crystal  space group  system  functional  remark  result  measured
Au2 Pb1  Fd-3m  -  LDA  -  V/N 21 Å3/atom  volume = 20.75 Å³/atom (diffraction)
O6 Si2 Ti1  C222  same cell size and shape as Si2GeO6  rSCAN  -  calculated minimum direct band gap 4.998 eV  -
NbMoRuCo  Pmmm  -1.2% biaxial strain in the (001) plane  PBE  -  longest Co–X distance (X = first-shell neighbor) 2.793 Å; (001) out-of-plane strain 1.677 %  -
HgTe  F-43m  -  PBE  -  elastic Debye temperature θ_D 131.4 K  Debye temperature = 142.8 K (from elastic constants, limit T to 0 K)
Co3 Pt18 Ti6 Zr1  P-3m1  -  PBE  -  maximum local spin moment 1.000 Bohr magnetons  -
BaAl2HfO6  P4/mmm  -  PBE  -  elastic Debye temperature θ_D 604.9 K  -
ordered Mg0.5Cd0.5Te  P3m1  -  PET-MAD-S 1.6 (machine-learned potential)  -  V/N 34 Å3/atom  -
ordered ZrS1.5Se0.5  -  2D sheet  r2SCAN  -  E_vac − E_CBM 5.3 eV  -
As2 Ga3 In1 Sb2  Amm2  (010) biaxial strain, ε = +4.5%  r2SCAN  -  strain energy 36.98 meV atom⁻¹; mean in-plane stress (negative in compression) 4.627 GPa  -
Sr2Nb2O7  Cmc21  -0.5% biaxial strain in the (100) plane  PW91  -  calculated minimum direct band gap 2.803 eV  unstrained Sr2Nb2O7 (layered perovskite, Cmc21): band gap = 3.9 eV
Hg1 Mg3 Se1 Te3  R3m  -  PBEsol  -  ρ 4.784 g/cc; average nearest-neighbor distance ⟨d_NN⟩ 2.730 Å; a-axis lattice constant 4.491 Å; c-axis length 43.84 Å; mean distance between the magnesium site and the 4 closest atoms 2.747 Å  -
RbK2Mn2F7  I4/mmm  +1.5% biaxial strain in the (001) plane, other dimensions held  vdW-DF  not the ground state; doubtful  hole effective mass (harmonic mean over directions) 1.363 m_e  -
Al4 Mo1 Nb1  P2  P = 10 GPa  PBE  -  N(E) within ~0.4 eV of E_F 0.737 states/eV per atom  -
ScBi2FeO6  R3  +1% biaxial strain in the (0001) plane  PET-OMat-S (machine-learned potential)  not the ground state  V/N 14 Å3/atom  -
Hf1 N2 V1  P4/mmm  -  PBE  doubtful  a-axis lattice constant 3.090 Å; c-axis length 4.375 Å; ρ 10.23 g/cc; average nearest-neighbor distance ⟨d_NN⟩ 2.185 Å  -
hcp Hf  P63/mmc  -1% uniaxial strain along [11-20]  r2SCAN  -  V/N 22 Å3/atom  unstrained Hf (P63/mmc): volume = 22.35 Å³/atom (diffraction)
Ag8 Mn1 O6  R-3  -  PBE+U  -  maximum local spin moment 3.310 Bohr magnetons  -
ZnAl2O4 spinel  Fd-3m  +2.4% biaxial strain in the (001) plane  rSCAN  doubtful  hole effective mass (harmonic mean over directions) 1.203 m_e  -
high quartz (silica)  -  +2% strain along [0001], no Poisson relaxation  PBEsol  -  strain energy 3.241 meV atom⁻¹; stress along the uniaxial loading direction (positive for tension) 3.855 GPa  -
Ga2 Ge2 S3 Se2  P3m1  -  LDA  -  N(E_F) 0.166 states/eV per atom  -
Ba2TaRuO6  P4/mmm  -1% uniaxial strain along [100]  r2SCAN  -  N(E) within ~0.2 eV of E_F 0.200 states/eV per atom; spin polarization near E_F -79.35 %; maximum local spin moment 0.804 Bohr magnetons; strain energy 1.306 meV atom⁻¹; stress along the uniaxial loading direction (positive for tension) -2.973 GPa  -
Na1 Sb1 Se2  R-3m  -  PBE+D3(BJ)  -  V/N 25 Å3/atom  -
ZrSnTe4  P-3m1  +1% biaxial strain in the (0001) plane  r²SCAN+D3(BJ)  -  (0001) out-of-plane strain -0.998 %  -
As2 Se1 Zn4  P-6m2  -  revTPSS  -  N(E) within ~0.2 eV of E_F 0.058 states/eV per atom  -